Simulation summary

VNi5 (C2/m), uniaxially strained by +1% along [001] by LDA => calculated band gap 0.00 eV
Rb2MoI4Br2 (I4/mmm) by r2SCAN => calculated band gap 0.00 eV
Pb3GeS4 (R-3m) by HSE06 => calculated band gap 0.66 eV
K2PbHfTe4 (P2/m), 1.5 GPa by BLYP => calculated band gap 0.47 eV
PtCoO2 (R-3m) by PBEsol => calculated band gap 0.00 eV [lab value: band gap = 0 eV (delafossite 3R, metallic, no gap)]
TiHfNbIr (F-43m) by HISS => calculated band gap 0.00 eV
Ga8P3As4Sb (Pm) by B3PW91 => calculated band gap 1.46 eV
3R beta-CuCNS (R3m), uniaxially strained by +2% along [11-20] by HSE06 => calculated band gap 3.42 eV [lab value: CuCNS (β, R3m): optical gap = 3.6 eV (p-type, absorption edge at 345 nm, diffuse reflectance)]